DFT results

- Hf3Ge (Pm-3n): DFT-PBEsol density 13.02 g/cc, mean nearest-neighbour (NN) spacing 2.766 Å, lattice parameter along the a axis 5.373 Å, average distance from the Hf site to its 14 nearest neighbors 3.122 Å
- TiSe (P-6m2): DFT (r2SCAN) density 6.159 g/cc, mean nearest-neighbour (NN) spacing 2.598 Å, lattice parameter along the a axis 3.418 Å, length of lattice vector c 3.380 Å, average distance from the Se site to its 6 nearest neighbors 2.598 Å
- Zr2HfCN2 (I4/mmm, No. 139): DFT-PBEsol density 9.282 g/cc, mean nearest-neighbour (NN) spacing 2.278 Å, lattice parameter along the a axis 3.230 Å, length of lattice vector c 13.75 Å, average distance from the Zr site to its 6 nearest neighbors 2.287 Å
- In2AlAs3 (P3m1, No. 156): DFT-PBEsol density 5.053 g/cc, mean nearest-neighbour (NN) spacing 2.542 Å, lattice parameter along the a axis 4.209 Å, length of lattice vector c 10.31 Å, average distance from the As site to its 4 nearest neighbors 2.579 Å
- Zn3CdS4 (P-43m): DFT-PBEsol density 4.431 g/cc, mean nearest-neighbour (NN) spacing 2.351 Å, lattice parameter along the a axis 5.470 Å, average distance between Zn and its 4 nearest neighbours 2.332 Å, average distance between Cd and its 4 nearest neighbours 2.488 Å
- NiI (Fm-3m): DFT-PBEsol (remark: doubtful) density 8.104 g/cc
- cubic BAs: DFT-PBEsol density 5.232 g/cc, mean nearest-neighbour (NN) spacing 2.067 Å, lattice parameter along the a axis 4.775 Å, average distance from the B site to its 4 nearest neighbors 2.067 Å; vs experiment: density = 5.22 g/cm³ (zincblende, 300 K), a = 4.777 Å (cubic, 298 K)
- Cu3Au-type VIr3: DFT-PBEsol density 19.08 g/cc, mean nearest-neighbour (NN) spacing 2.683 Å, lattice parameter along the a axis 3.794 Å, average distance from the V site to its 12 nearest neighbors 2.683 Å; vs experiment: a = 3.81 Å (diffraction)
- hexagonal NbB2: DFT-PBEsol density 6.972 g/cc, mean nearest-neighbour (NN) spacing 2.001 Å, lattice parameter along the a axis 3.097 Å, length of lattice vector c 3.285 Å, average distance from the Nb site to its 12 nearest neighbors 2.428 Å; vs experiment: density = 6.98 g/cm³ (hexagonal), a = 3.089, c = 3.303 Å (ε, hexagonal)
- PdB (Pnma, No. 62): DFT-PBEsol density 9.563 g/cc, mean nearest-neighbour (NN) spacing 2.028 Å, lattice parameter along the a axis 6.164 Å, unit-cell edge length b 3.094 Å, length of lattice vector c 4.268 Å, average distance from the Pd site to its 7 nearest neighbors 2.357 Å
- InBP2 (P-4m2, No. 115): DFT-PBEsol density 4.450 g/cc, mean nearest-neighbour (NN) spacing 2.165 Å, average distance between In and its 4 nearest neighbours 2.480 Å, average distance between B and its 4 nearest neighbours 2.060 Å
- zinc-blende AlAs (F-43m, No. 216), (001) in-plane biaxial strain of -0.75%: DFT-PBEsol density 3.734 g/cc, mean nearest-neighbour (NN) spacing 2.451 Å, distance from aluminum to the closest atom in its first coordination shell 2.451 Å, first-shell Al bond distance (max.) 2.451 Å, out-of-plane strain normal to (001) 0.746 %; vs experiment: unstrained AlAs (sphalerite, F-43m): density = 3.732 g/cm³ (293 K, X-ray density)